Computed values

crystal & space group & case & observed & method & remark & result \\
\hline
monoclinic AsSb3Se3Te3 & Cm, No. 8 & - & - & PBE+D3(BJ) & - & mass per unit volume 6.199 g/cm³; mean nearest-neighbour distance 2.707 Å; a 14.35 Å; cell parameter along the b axis 4.032 Å; cell length c 9.831 Å; ∠(a, c) of the conventional cell 93.39 ° \\
tetragonal LaYAl2O6 & I-42m, No. 121 & - & - & DFT (PBE) & - & mass per unit volume 5.838 g/cm³; mean nearest-neighbour distance 2.012 Å; a 5.317 Å; cell length c 7.601 Å; mean distance d_avg of the 4 nearest atoms from the Y site 2.350 Å \\
trigonal PbSi5C3Ge3 & P3m1, No. 156 & - & - & DFT (PBE) & - & mass per unit volume 4.801 g/cm³; mean nearest-neighbour distance 2.089 Å; a 3.642 Å; cell length c 18.11 Å; mean distance d_avg of the 3 nearest atoms from the Pb site 2.281 Å \\
tetragonal HfSiTe & P4/nmm, No. 129 & - & density 8.47 g/cm³ (calculated from lattice parameters), a = 3.67, c = 9.73 Å (diffraction) & PBE+D3(BJ) & - & mass per unit volume 8.852 g/cm³; mean nearest-neighbour distance 2.745 Å; a 3.640 Å; cell length c 9.463 Å; mean distance d_avg of the 4 nearest atoms from the Te site 2.894 Å \\
CdHfO3 & C2/m & - & - & DFT (PBEsol) & - & mass per unit volume 8.083 g/cm³; mean nearest-neighbour distance 2.051 Å; a 14.10 Å; cell parameter along the b axis 3.263 Å; cell length c 6.310 Å; ∠(a, c) of the conventional cell 106.4 ° \\
B1 AlN & - & - & a = 4.05 Å (rock-salt); AlN (P63mc): density 3.3 g/cm³ (ceramic, AlN > 97%) & DFT (PBEsol) & - & mass per unit volume 4.101 g/cm³; mean nearest-neighbour distance 2.025 Å; a 4.049 Å; mean distance d_avg of the 6 nearest atoms from the N site 2.025 Å \\
lithium niobate-type ZnGeO3 & - & - & - & DFT (PBEsol) & - & mass per unit volume 6.447 g/cm³; mean nearest-neighbour distance 1.900 Å; a 5.035 Å; cell length c 13.09 Å; mean distance d_avg of the 6 nearest atoms from the Ge site 1.921 Å \\
NiAs-type CrTe & P6_3/mmc, No. 194 & - & a = 3.978, c = 6.228 Å (NiAs type, 298 K) & DFT (PBE) & not the ground state & mass per unit volume 6.676 g/cm³; mean nearest-neighbour distance 2.825 Å; a 4.147 Å; cell length c 6.000 Å; mean distance d_avg of the 8 nearest atoms from the Cr site 2.869 Å \\
trigonal WZrSTe3 & P3m1, No. 156 & - & - & rVV10 & - & mass per unit volume 7.269 g/cm³; mean nearest-neighbour distance 2.758 Å; a 3.609 Å; cell length c 13.97 Å; mean distance d_avg of the 6 nearest atoms from the Zr site 2.907 Å \\
tetragonal AuCdSb3 & I4mm, No. 107 & - & - & rVV10 & - & mass per unit volume 8.086 g/cm³; mean nearest-neighbour distance 2.900 Å; a 4.058 Å; cell length c 16.82 Å; mean distance d_avg of the 10 nearest atoms from the Au site 3.164 Å \\
cubic HgI & F-43m, No. 216 & - & HgI (tetragonal, I4/mmm): density 7.7 g/cm³ (298 K) & r2SCAN+D3(BJ) & - & mass per unit volume 5.905 g/cm³; mean nearest-neighbour distance 3.104 Å; a 7.169 Å; shortest interatomic distance involving Hg 3.104 Å \\
hexagonal WSiC2 & P6_3mc, No. 186 & - & - & DFT (PBEsol) & - & mass per unit volume 8.496 g/cm³; mean nearest-neighbour distance 1.927 Å; a 3.086 Å; cell length c 11.18 Å; mean distance d_avg of the 4 nearest atoms from the W site 2.046 Å \\
tetragonal CaPbZrTiO6 & P4mm, No. 99 & - & - & DFT (PBEsol) & - & mass per unit volume 6.146 g/cm³; mean nearest-neighbour distance 2.050 Å; a 3.951 Å; cell length c 8.347 Å; mean distance d_avg of the 12 nearest atoms from the Ca site 2.799 Å \\
tetragonal NaKHgTe2 & P-4m2, No. 115 & - & - & DFT (PBEsol) & - & mass per unit volume 4.723 g/cm³; mean nearest-neighbour distance 3.070 Å; a 5.131 Å; cell length c 6.915 Å; mean distance d_avg of the 8 nearest atoms from the K site 3.455 Å \\
tetragonal PbSnO3 & P4mm, No. 99 & - & PbSnO3 (phase not stated): density 8.1 g/cm³ & DFT (PBE) & doubtful & mass per unit volume 8.763 g/cm³; mean nearest-neighbour distance 2.156 Å; cell length c 4.174 Å; mean distance d_avg of the 6 nearest atoms from the Sn site 2.079 Å \\
Ta2MoOs & Fm-3m & +3% biaxial strain in the (001) plane & - & DFT (PBE) & - & mass per unit volume 15.69 g/cm³; mean nearest-neighbour distance 2.815 Å; shortest center-to-vertex distance in the Mo coordination polyhedron 2.815 Å; longest Mo–neighbour distance in the first coordination sphere 2.815 Å; lattice strain perpendicular to the (001) planes -1.694 % \\